At the DFT-PBEsol level, GeSi5 in No. 164 shows a mean atomic volume of 20.5 Å3/atom.
At the DFT-HSE06 level, PtS7Sn3Te in No. 160 (+3% uniaxial strain along [0001], other dimensions held) shows a theoretical smallest direct gap of 1.257 eV, a directionally averaged hole effective mass (harmonic mean) of 0.907 m_e, a strain energy per atom of 7.090 meV/atom and a uniaxial stress σ (positive in tension) of 3.158 GPa.
According to DFT-HSE06, ordered Ga0.25In0.25Al0.5N in No. 12 (+1.5% uniaxial strain along [001]) has a longest Al–X distance (X = first-shell neighbor) of 2.238 Å and a ⟨ε⊥⟩ of -0.336 %.
At the DFT-PBEsol level, GaLiPtZr in No. 216 shows a bulk modulus B0 of 143 GPa.
At the BEEF-vdW level, N2OScTa in No. 99 (remark: without LO-TO splitting) shows a top zone-centre optical mode of 741 1/cm.
According to DD-r2SCANH, CsRbO2 in C2/c has a theoretical band gap of 4.81 eV.
At the DFT-PBEsol level, ordered InTe0.5S0.5 in No. 46 shows a mean atomic volume of 27.7 Å3/atom.
According to WC, CsCl-type MnPd (-2% biaxial strain in the (111) plane) (remark: not the ground state) has a mean atomic volume of 14.2 Å3/atom. Experiment gives unstrained MnPd (Pm-3m) a volume of 15.63 Å³/atom (diffraction).